Simulation summary

| Formula | Space group | System | Method | Volume per atom [Å³ per atom] | measured |
|---|---|---|---|---|---|
| T2-Al$_2$MgC$_2$ | - | - | r2SCAN+D4 | 11 | volume = 11.49 Å³/atom (298 K, diffraction) |
| Cs2Se | Fdd2 | - | PBEsol+D3 | 45 | - |
| TiZrAs | I4/mmm, #139 | - | PBEsol | 17 | - |
| kesterite-type SnZnCu$_2$S$_4$ | - | - | MS1 | 20 | volume = 20.02 Å³/atom (293 K, diffraction) |
| Ta$_2$NiS$_2$O$_4$ | Cm, #8 | - | HSE06 | 14 | - |
| ZrMo2NbN4 | P4/mmm | - | PBEsol | 11 | - |
| In2Ga2As3Sb | P3m1 | at 1 GPa | GAM | 29 | - |
| BaC$_2$N$_2$S$_2$ | C2/c, #15 | - | r2SCAN | 22 | volume = 21.29 Å³/atom (diffraction) |